{"formula": "cubic VGe₃", "sg": "Pm3̄n", "xc": "SevenNet-l3i5 (machine-learned potential)", "cell volume per atom [Å³ per atom]": 16.5}
{"formula": "rhombohedral LiAu", "sg": "R3̄m", "xc": "DFT-PBE", "cell volume per atom [Å³ per atom]": 16.2}
{"formula": "double perovskite Ca₃WO₆", "xc": "DFT-PBE", "cell volume per atom [Å³ per atom]": 13.2, "lab value": "volume 12.91 Å³/atom (diffraction)"}
{"formula": "tetragonal TiNi₂AuZn₂", "sg": "P4mm", "xc": "DFT-PBE", "cell volume per atom [Å³ per atom]": 13.9}
{"formula": "rhombohedral In₃GaAl₄O₁₂", "sg": "R3", "case": "under 5 GPa", "xc": "MACE-MPA-0 (machine-learned potential)", "cell volume per atom [Å³ per atom]": 10.0}
{"formula": "Cd4HgTe5", "sg": "R3m", "xc": "revPBE", "cell volume per atom [Å³ per atom]": 38.2}
{"formula": "orthorhombic MoAg", "sg": "Cmmm", "case": "+1.6% isotropic strain within the (001) plane", "xc": "DFT-PBEsol", "cell volume per atom [Å³ per atom]": 15.9}
{"formula": "tetragonal Sr₂AsH", "sg": "P4/mmm", "case": "-2% isotropic strain within the (001) plane", "xc": "DFT (LDA)", "cell volume per atom [Å³ per atom]": 24.0}
{"formula": "trigonal K₂PtC₂", "sg": "P3̄m1", "xc": "DFT-r2SCAN", "cell volume per atom [Å³ per atom]": 23.7}
{"formula": "orthorhombic Ga₄As₃Sb", "sg": "Pmm2", "xc": "DFT-PBEsol", "cell volume per atom [Å³ per atom]": 24.1}
{"formula": "monoclinic CdSnO₃", "sg": "C2/m", "case": "-2.4% strain applied along the [010] axis", "xc": "MACE-MPA-0 (machine-learned potential)", "cell volume per atom [Å³ per atom]": 13.9}
{"formula": "rhombohedral Ge₃Pb₃C₂", "sg": "R3m", "xc": "revPBE", "cell volume per atom [Å³ per atom]": 23.2}